formula; symmetry; system; observed; functional; volume [Å³ per atom]
rocksalt ZrN; Fm-3m; P = 10 GPa; ZrN (Fm-3m) at ambient pressure: volume 11.99 Å³/atom (diffraction); DFT-LDA; 11.2
Zn3CS; P3m1; -; -; DFT (PBE); 14.5
PBr3; P6_3; (0001)-plane biaxial strain: -1%; -; PET-OMat-S+D3(BJ) (machine-learned potential); 33.1
mercury bismuth oxide HgBiO2; P4mm; P = 2 GPa; -; PET-MAD-S 1.6 (machine-learned potential); 17.4